First-principles data

Q: What does DFT (LDA) give for h-ScN in P6₃/mmc?
A: The bulk modulus is 182 GPa.
Experiment gives ScN (Fm-3m) a bulk modulus of 221 GPa (powder, synchrotron XRD in a diamond anvil cell to 53.9 GPa).

Q: What does DFT-PBE give for orthorhombic NiPtCo in Imm2?
A: The distance from platinum to the furthest atom in its first coordination sphere is 2.653 Å.

Q: What does DFT-r2SCAN give for cubic SrSnO3 in Pm-3m?
A: The E_f is -2.48 eV atom⁻¹.

Q: What does DFT-PBEsol give for monoclinic GaYN₂ in Cm (with the lattice vectors of InGaN₂)?
A: The computed smallest direct gap is 1.962 eV.